DFT results

* Ir₂Al₃ in I4/mmm: DFT-r2SCAN (remark: the magnetic order is undecided) net spin moment 0.2 μB per atom
* Li₃Ag₂ in P4/mmm, (001) surface: RPA, on RPBE's structures RPA adsorption energy of CO -0.82 eV
* Ca₄Au₅Ge₃ in Cm: DFT-r2SCAN shear modulus 34 GPa, Young's modulus of elasticity 88 GPa
* Li₅Ni₃Sn₂O₁₀ in P1: DFT-HSE06 average volume per atom 9 Å³ per atom
* LaAs2P3 in P21/m: DFT-HSE06 calculated bandgap 0.3 eV
* In₂SnBr₆ in P1̄: r2SCAN+rVV10 shear modulus 5 GPa, Young's modulus of elasticity 13 GPa
* cubic aluminum antimonide: r2SCAN+rVV10 average volume per atom 29 Å³ per atom [experimental value: volume = 28.86 Å³/atom (diffraction)]
* ZrMnGe in Pnma, (210) surface, slab: large: DFT-r2SCAN r2SCAN-calculated oxygen adsorption energy ΔE_O -2.22 eV, DFT-r2SCAN OH adsorption energy -1.91 eV, difference in adsorption energy (O minus OH) at the r2SCAN level -0.30 eV
* ordered In₀.₅Ga₀.₅Te₀.₅Se₀.₅ in P6̄m2: DD-RSH-CAM with spin-orbit coupling calculated bandgap 1.2 eV
* Hf₃Pd₃Al₂ in C2/m, (001) surface: DFT-r2SCAN specific surface energy 1.6 J m⁻²
* popovite (Cu₅O₂(AsO₄)₂): r2SCAN+U+rVV10 shear modulus 46 GPa, Young's modulus of elasticity 120 GPa
* CdCr2SeS3 in Imm2: r2SCAN+rVV10 net spin moment 0.9 μB per atom
* FeGaGe in Fmmm: DFT-r2SCAN density 7.52 g/cc, energy above the lowest-energy combination of other phases 111 meV/atom, cohesion energy 3.76 eV per atom, Fermi-level density of states 0.36 per eV per atom
* Y2Ni in C2/m: DFT-r2SCAN shear modulus 25 GPa, Young's modulus of elasticity 66 GPa
* Pb₃SnTe₄ in Pm3̄m: DFT-HSE06 calculated lowest direct bandgap 0.36 eV
* AgAl31Sb8As24 in R3m: r2SCAN+rVV10 enthalpy of formation -0.4 eV per atom
* ScZr₂Bi in Cmcm: DFT-r2SCAN density 7.43 g/cc, energy above the lowest-energy combination of other phases -25 meV/atom, cohesion energy 4.88 eV per atom, Fermi-level density of states 0.92 per eV per atom
* PrPd₃Zn₂ in P6/mmm, (101̄1) surface: DFT-r2SCAN electron work function 4.1 eV
* CaBi₂ in Cmcm: r2SCAN+rVV10 bulk modulus B_0 42 GPa
* Au2S in Pn-3m: B3LYP calculated bandgap 3.2 eV
* ordered Cd₀.₇₅Zn₀.₂₅Te in P4̄3m: a search for surface states (r2SCAN+rVV10) calculated extent of unoccupied surface states into the band gap 0.00 eV, calculated in-gap extent of occupied surface states above the bulk VBM 0.01 eV, calculated total in-gap energy width of surface states 0.01 eV
* cinnabar-type mercuric selenide: evGW0 from r2SCAN minimum vertical QP gap in eigenvalue-only self-consistent GW with fixed W (evGW0) 1.65 eV [experimental value: HgSe (F-43m): band gap = 0.0 eV (zero-gap material)]
* ZrMoGe in Pnma: DFT-r2SCAN average volume per atom 17 Å³ per atom
* SrPdTeO6 in P312, Te on Pd's site: the study of a defect (r2SCAN, against HSE06's band edges) defect formation enthalpy at mid-gap E_F under the growth conditions most favourable to the defect -0.33 eV